Calculated properties

Calculations on the barium aluminum tin oxide BaAl2SnO6 in P4/mmm with SevenNet-0 (machine-learned potential) (remark: without LO-TO splitting) yield a highest zone-center phonon frequency of 775 cm-1.
With rVV10, we obtain for p-chloranil (C6Cl4O2) (remark: without LO-TO splitting) a highest zone-center phonon frequency of 1631 cm-1. Experimentally, it has a highest zone-centre phonon of 1690 cm⁻¹ (powder, FTIR absorption).
Calculations on the yttrium gold silicide YAuSi in P63/mmc with PET-OMat-S (machine-learned potential) (remark: without LO-TO splitting) yield a highest zone-center phonon frequency of 307 cm-1.
With MACE-MPA-0 (machine-learned potential), we obtain for the Sr-Pd-Ag compound Sr2PdAg in P21/m (remark: without LO-TO splitting) a highest zone-center phonon frequency of 122 cm-1.
With LDA, we obtain for AlSrGeH in P3m1 (+2% isotropic strain within the (10-10) plane) (remark: without LO-TO splitting) a highest zone-center phonon frequency of 1230 cm-1. Experimentally, unstrained AlSrGeH (P3m1) has a highest zone-centre phonon of 1250 cm⁻¹ (powder, infrared and inelastic neutron scattering).
With r2SCAN, we obtain for HfFeIr2 in P4/mmm (remark: doubtful: it relaxed to a cell whose proportions differ from the given one's by over 8%; without LO-TO splitting) a highest zone-center phonon frequency of 222 cm-1.
Calculations on Li2PbPH in Cmcm with SevenNet-0 (machine-learned potential) (remark: doubtful: it relaxed to a cell whose proportions differ from the given one's by over 8%; without LO-TO splitting) yield a highest zone-center phonon frequency of 1208 cm-1.
With PBEsol, we obtain for the manganese copper germanide MnCu14Ge in P4/mmm (remark: without LO-TO splitting) a highest zone-center phonon frequency of 265 cm-1.
With r2SCAN, we obtain for the barium platinum silicide BaPt2Si in P63/mmc (remark: without LO-TO splitting) a highest zone-center phonon frequency of 291 cm-1.
Calculations on the Co-Al-Cu compound Co3AlCu2 in Amm2 with MACE-MPA-0 (machine-learned potential) (remark: without LO-TO splitting) yield a highest zone-center phonon frequency of 292 cm-1.
Calculations on WMo2Ni in R-3m with PET-OMat-S (machine-learned potential) (remark: without LO-TO splitting) yield a highest zone-center phonon frequency of 226 cm-1.
Calculations on VLa4P2Se in P2/m with PBEsol (remark: not the ground state; without LO-TO splitting) yield a highest zone-center phonon frequency of 256 cm-1.